Computed values

| Formula | Space group | Case | experimental value | Functional | Effective mass of electrons [m_e] |
|---|---|---|---|---|---|
| AgCd2InS4 | Cm | - | - | HSE06 with spin-orbit coupling where it matters, over all directions | 0.18 |
| ZnGa2SnP4 | I-42m | - | - | HSE06 with spin-orbit coupling where it matters, over all directions | 0.58 |
| GeNa2S3 | P2_1/c | - | - | r2SCAN, without spin-orbit coupling, over all directions | 0.73 |
| Bi2S3 | C2/m | - | Bi2S3 (Pnma): electron mass 0.76 m_e (polycrystal, 3.4e+19 carriers per cm³, 295 K) | HSE06 with spin-orbit coupling where it matters | 0.39 |
| Li2NaP2Y | P-3m1 | - | - | HSE06 with spin-orbit coupling where it matters, over all directions | 0.48 |
| GeO8Te3 | Ia-3 | - | - | r2SCAN, without spin-orbit coupling, over all directions | 1.33 |
| NH4AlGeO4 | I-4 | - | - | r2SCAN, without spin-orbit coupling, over all directions | 0.48 |
| GeRu2Zr | Fm-3m | - | - | HSE06 with spin-orbit coupling where it matters, over all directions | 0.86 |
| GaGeSe | R-3m | - | - | HSE06 with spin-orbit coupling where it matters | 0.12 |
| F8In2Zn3 | C2/m | - | - | r2SCAN+rVV10, without spin-orbit coupling, over all directions | 0.76 |
| Cd4OS3 | Pmn21 | - | - | HSE06 with spin-orbit coupling where it matters, over all directions | 0.17 |
| AlInS2 | I4/mcm | - | - | HSE06 with spin-orbit coupling where it matters, over all directions | 0.15 |
| TlAlSe2 | I4/mcm | carriers: both | - | HSE06 with spin-orbit coupling where it matters | 0.29 |
| Al2C7N2Si7 | Cmc2_1 | - | - | HSE06 with spin-orbit coupling where it matters, over all directions | 0.46 |
| CoSbSe | P2_13 | carriers: both | - | HSE06 with spin-orbit coupling where it matters, over all directions | 1.83 |
| ScInS2 | R-3m | - | - | r2SCAN+rVV10, without spin-orbit coupling, over all directions | 0.87 |
| Cd2GaF7 | Pnma | carriers: electrons | - | HSE06 with spin-orbit coupling where it matters, over all directions | 0.45 |
| AlIn3P4Te4Zn4 | R3m | carriers: both | - | HSE06 with spin-orbit coupling where it matters | 0.13 |
| tetragonal InSe2Tl | - | carriers: both | - | HSE06 with spin-orbit coupling where it matters | 0.43 |
| KTe2Y | R-3m | - | - | HSE06 with spin-orbit coupling where it matters, over all directions | 0.50 |
| In11N12Y | Cmc2_1 | - | - | HSE06 with spin-orbit coupling where it matters, over all directions | 0.12 |
| Be3P2Se2Si | P-4m2 | - | - | HSE06 with spin-orbit coupling where it matters, over all directions | 0.37 |
| MgZn4InAlO8 | R3m | - | - | r2SCAN, without spin-orbit coupling, over all directions | 0.32 |
| Lu2Sn2O7 | Imma | - | - | r2SCAN, without spin-orbit coupling, over all directions | 0.33 |
| As2Ge2Se5 | P-3m1 | - | - | HSE06 with spin-orbit coupling where it matters, over all directions | 0.30 |
| Ag2S3 | Fdd2 | - | - | HSE06 with spin-orbit coupling where it matters, over all directions | 0.66 |
| BiF3 | R-3c | - | - | r2SCAN, without spin-orbit coupling, over all directions | 0.61 |
| AlAs2GaSi6 | R3m | - | - | HSE06 with spin-orbit coupling where it matters, over all directions | 0.34 |
| GeS3Sc | P-31m | - | - | r2SCAN+rVV10, without spin-orbit coupling, over all directions | 1.15 |
| Hg2P4SiSn | I-4 | - | - | HSE06 with spin-orbit coupling where it matters, over all directions | 0.09 |
| HNZr | F-43m | - | - | r2SCAN, without spin-orbit coupling, over all directions | 0.56 |
| O8Sn3Ti | Pc | carriers: electrons | - | HSE06 with spin-orbit coupling where it matters, over all directions | 0.44 |